Simulation summary

Within r²SCAN, orthorhombic AuCu₄Ga (Pmmn) is found to have a volume of 13.0 Å³ per atom. monoclinic Co₂RhS₄ (C2/m) was studied in r²SCAN, where its volume equals 14.7 Å³ per atom. Within r²SCAN, rhombohedral BaRh₂Zn (R3̄m) is found to have a volume of 23.5 Å³ per atom. cubic Al₆Cd₄O₁₂Po (I4̄3m) was studied in r²SCAN, where its volume equals 15.9 Å³ per atom. tetragonal CsO₆W₂ (I4₁/amd) was studied in r2SCAN+U, where its volume equals 15.3 Å³ per atom. Within r²SCAN, tetragonal BPd₄Pt₂Y₂ (P4/mmm) is found to have a volume of 16.4 Å³ per atom. orthorhombic BaRhSn₂ (Cmcm) was studied in r²SCAN, where its volume equals 26.9 Å³ per atom. Within r²SCAN, orthorhombic La₃Ni₂Sn₃ (Cmcm) is found to have a volume of 25.2 Å³ per atom. Within r²SCAN, YCo2B2 (P-1) is found to have a volume of 11.9 Å³ per atom. Experimentally, YCo2B2 (I4/mmm) has a volume of 11.84 Å³/atom (diffraction). Within r²SCAN, NaHSeO4 (P21/c) is found to have a volume of 12.9 Å³ per atom. In the lab, it shows a volume of 13.01 Å³/atom (diffraction). triclinic C₂₄H₁₆Cl₄Hg₂N₆ (P1̄) was studied in r2SCAN+rVV10, where its volume equals 11.6 Å³ per atom. Within r²SCAN, Cu2NbGe (P4/mmm) is found to have a volume of 14.1 Å³ per atom. Within r2SCAN+U, triclinic H₃O₆V₂ (P1̄) is found to have a volume of 10.0 Å³ per atom. orthorhombic NaO₄SiSm (Pnma) was studied in r²SCAN, where its volume equals 13.7 Å³ per atom. tetragonal BaHfN₂ (I4̄2d) was studied in r²SCAN, where its volume equals 19.1 Å³ per atom. Within r²SCAN, orthorhombic BaCuGeSi₂Sr (Fmmm) is found to have a volume of 24.4 Å³ per atom. Within r2SCAN+rVV10, orthorhombic CsLiSe₂Tl₂ (Pmc2₁) is found to have a volume of 31.5 Å³ per atom. cubic CaIn₂Sc (Fm3̄m) was studied in r²SCAN, where its volume equals 25.0 Å³ per atom. Within r²SCAN, tetragonal CuIO₆Sr₂ (I4/m) is found to have a volume of 12.9 Å³ per atom. Within r²SCAN, orthorhombic GaPt₃Y₄ (Pmm2) is found to have a volume of 22.5 Å³ per atom. monoclinic C₁₇H₁₇NO₃ (P2₁/m) was studied in r2SCAN+rVV10, where its volume equals 8.7 Å³ per atom. orthorhombic Ce₂Ni₇P₄ (Pmn2₁) was studied in r²SCAN, where its volume equals 13.6 Å³ per atom. In the lab, Ce2Ni7P4 (Pmn21) shows a volume of 13.95 Å³/atom (293 K, diffraction). orthorhombic Ca₄H₂O₁₁Si₃ (Ama2) was studied in r²SCAN, where its volume equals 12.1 Å³ per atom. In the lab, it shows a volume of 12.09 Å³/atom (296 K, diffraction). orthorhombic Cu₂GeZr (Cmcm) was studied in r²SCAN, where its volume equals 15.1 Å³ per atom. Within r2SCAN+rVV10, monoclinic F₈Sb₂Sn (C2/m) is found to have a volume of 16.4 Å³ per atom. Within r2SCAN+rVV10, rhombohedral Ba₂RhZn (R3m) is found to have a volume of 35.4 Å³ per atom. triclinic Bi₂Cl₇Tl (P1̄) was studied in r2SCAN+rVV10, where its volume equals 28.5 Å³ per atom. Within r2SCAN+rVV10, Ba2AgHfSe5 (Cmc21) is found to have a volume of 27.8 Å³ per atom. tetragonal BaO₂Pd (P4/mmm) was studied in r²SCAN, where its volume equals 15.9 Å³ per atom. Within r²SCAN, In2AsSe (P4/mmm) is found to have a volume of 23.7 Å³ per atom. monoclinic Cs₂O₇P₂Rb₂ (C2/m) was studied in r²SCAN, where its volume equals 19.1 Å³ per atom. orthorhombic S₂SeY₃ (Immm) was studied in r²SCAN, where its volume equals 22.0 Å³ per atom.